DFT-r2SCAN run on HfZrSnS6, freestanding sheet finished: ionization energy = 6.82 eV
DFT-PBE run on hexagonal ReRu3 (P6_3/mmc) finished: volume = 14.0 Å³/atom
r2SCAN+D3(BJ)-ATM run on hexagonal elemental mercury (P6_3/mmc), (11-20) slab, 16.2 Å thick film finished: surface energy = 0.32 J/m2
DFT-PBE run on monoclinic ordered Cd0.25Zn0.75O (Cm) finished: calculated widest gap near the Fermi level = 0.345 eV, calculated gap between filled and empty levels = 0.345 eV; vs experimental value: Cd0.25Zn0.75O (alloy, P63mc): band gap 2.46 eV (film, near-band-edge luminescence)
PET-OMat-S (machine-learned potential) run on monoclinic KLaAl8 (C2/m), (010) slab, 8.9 Å thick film finished: surface energy = 0.75 J/m2
DFT-r2SCAN run on hexagonal NbMo3N4 (P-6m2), neutral nitrogen monovacancy (VN) (next to 6 Mo), 32-atom simulation cell finished: density of states within about 0.4 eV of the Fermi level = 0.331 states/eV per atom
DFT-r2SCAN run on monoclinic Ta5VC6 (C2/m), (100) slab, 13.2 Å thick film finished: density of states within about 0.2 eV of the Fermi level = 0.289 states/eV per atom
PBE+D3(BJ) run on MoWS4 (P-6m2), Sc substituting for Mo, under -0.5% of biaxial strain in the (0001) plane, 25% Sc finished: lattice constant a = 3.136 Å, lattice constant c = 12.06 Å, mean distance from the doped site to its 6 nearest neighbours = 2.455 Å, change in volume per atom = -0.649 %
r2SCAN+D3(BJ) run on TiMoS4 (P-6m2), neutral H interstitial, 24-atom cell finished: density of states within about 0.4 eV of the Fermi level = 0.216 states/eV per atom
PBE+D2 run on 3R-MoS2 (R3m), sheet, 1 layer finished: calculated smallest direct gap = 1.786 eV
DFT-PBE run on orthorhombic CsKPdBr4 (Pmmm) finished: lattice constant a = 4.663 Å, lattice constant b = 7.509 Å, lattice constant c = 8.082 Å
DFT-PBEsol run on InGaAl2O6 (Cm), neutral O vacancy (next to 3 Al), 30-atom cell finished: mean outward shift of the defect site's first shell of neighbours = 0.033 Å, largest shift of a host atom = 0.165 Å
PET-OMat-S (machine-learned potential) run on tetragonal AgCuAl2 (P4mm), lithium at the silver position (LiAg), 1 in every 8 substituted finished: substitution energy = -0.53 eV
PET-OMAD-S (machine-learned potential) run on Ge2Si3O10 (C2), neutral Ge vacancy, 30-atom cell, from the pure elements finished: defect formation energy = 9.41 eV
DFT-PBE run on HfTiSi4 (F222), neutral Hf vacancy, 36-atom cell, from the pure elements (remark: doubtful: it includes the strain energy of another functional's geometry) finished: defect formation energy = 3.72 eV
DFT-PBE run on orthorhombic zirconium oxide (Pca2_1), (100) slab, 5.3 Å thick film finished: calculated smallest direct gap = 3.779 eV; vs experimental value: bulk ZrO2 (monoclinic, P21/c): smallest direct gap 5.3 eV (electron energy loss spectroscopy)